DFT results

According to DFT-PBEsol, the (101) surface of Sn4SbAs2 (space group I-42m) (10.5 Å film) has an electronic DOS in a window of about ±0.2 eV centered on the Fermi energy of 0.524 states/eV per atom.

According to OFR2, tellurium substituting for cobalt in delafossite PdCoO₂ (1 out of 7) has an electronic DOS in a window of about ±0.4 eV centered on the Fermi energy of 0.449 states/eV per atom.

According to HSE06+D3(BJ), HfTe₃ (space group #11) has a calculated band gap of 0.0 eV.

At the DFT-PBEsol level, the (110) surface of Ti₄Nb₃ (space group #139) (slab thickness = 6.9 Å) shows an electronic DOS in a window of about ±0.2 eV centered on the Fermi energy of 1.763 states/eV per atom.

At the PET-OMat-S (machine-learned potential) level, the (11-20) surface of Ti₄C₂SSe (space group #187) (slab thickness = 8.0 Å) shows a specific surface energy of 2.0 J/m^2.

At the DFT-r2SCAN level, lead substituting for indium (next to 3 As and 1 Sb) in In₃GaAsSb₃ (space group #160) (1 out of 12) shows a calculated energy gap between occupied and unoccupied states of 0.000 eV.

According to HISS, a neutral zirconium vacancy (12-fold site) in Zr₆FeZn (space group #12) (32-atom host supercell) has an electronic DOS in a window of about ±0.4 eV centered on the Fermi energy of 0.680 states/eV per atom, a degree of spin polarisation around E_F of -3.56 %, a net spin magnetisation per cell of 4.562 μB and a largest atomic spin magnetic moment of 2.946 μB.

At the mBEEF level, Ga₂GeS (space group #122) shows a V/N of 22 A^3/atom.

At the DFT-r2SCAN level, a neutral oxygen vacancy in Ca₂BiO₄ (space group #227) (56-atom host supercell) shows a mean outward NN displacement Δr around the defect of 0.145 Å and a largest atomic shift in the host crystal of 0.237 Å.

At the DFT-HSE06 level, the (100) surface of Ga4AlSb5 (space group I-4m2) (6.5 Å film) shows a calculated band gap of 0.5 eV. Measurements on Al0.2Ga0.8Sb (alloy, F-43m) find a band gap of 0.94 eV (300 K, cast ingot, p-type 8.6e17 to 2.8e18 cm-3, optical).

According to r2SCAN+rVV10, neutral antisite platinum on the zirconium sublattice in MgZrPtPd (space group #216) (32-atom host supercell) has an electronic DOS in a window of about ±0.4 eV centered on the Fermi energy of 0.532 states/eV per atom.

At the DFT-PBEsol level, Ru7SSi8 (space group P1) (close pair) (remark: doubtful: a label or description may not fit the structure that was computed) shows a pair interaction energy (negative = attractive) of -0.701 eV.

According to DFT (LDA), neutral antisite gallium on the aluminum sublattice (site 2 of 2) in InGa₃Al₂Sb₆ (space group #5) (36 atoms per supercell, pure elements as reference) (remark: doubtful: it includes the strain energy of another functional's geometry) has a formation enthalpy of 0.1 eV.

According to rMS-RPBEl, CaMg₄Rh (space group #51) has an electronic DOS in a window of about ±0.4 eV centered on the Fermi energy of 0.522 states/eV per atom.

At the r2SCAN+SOC level, the (100) surface of SrAu₅Zn (space group #119) (slab thickness = 3.6 Å) (remark: doubtful: it includes the strain energy of another functional's geometry) shows a specific surface energy of 1.0 J/m^2.

At the DFT-r2SCAN level, Au2Ag2Ga (space group C2/c) shows an enthalpy of formation of -0.1 eV/atom.

According to DFT (LDA), Cu₂VS₄ (space group #111) has a bulk modulus of 34 GPa.

According to vdW-DF-cx, L12 FePd₃ (space group #221) has a net magnetic moment μ of 1.1 μ_B/atom. As measured, it has a saturation moment per atom of 1.09 μB (experimental moment per formula unit).

According to DFT-HSE06, Sr₄GeS₅ (space group #79) has a unit cell dimension a of 9.400 Å and a lattice parameter c of 5.998 Å.

According to DFT-PBEsol, HfAgZn (space group P-6m2) has a calculated band gap of 0.0 eV.

According to DFT-PBEsol, the (100) surface of BaLaS₂F (space group #129) (slab thickness = 4.2 Å) has an ionisation energy of 5.3 eV.

According to DFT-r2SCAN, the (110) surface of Ti₂TaIr (space group #123) (slab thickness = 6.5 Å) has an electronic DOS in a window of about ±0.2 eV centered on the Fermi energy of 1.082 states/eV per atom.

According to vdW-DF-cx, a neutral calcium vacancy (site 2 of 2) in Ca₂Au₂PSb (space group #156) (24 atoms per supercell, pure elements as reference) (remark: doubtful: it includes the strain energy of another functional's geometry) has a formation enthalpy of 3.0 eV.

At the r2SCAN+D3(BJ) level, a neutral P vacancy (site 3 of 6) in Nb4AsP3 (space group Pm) (32-atom cell, from the pure elements) shows a formation enthalpy of 4.6 eV.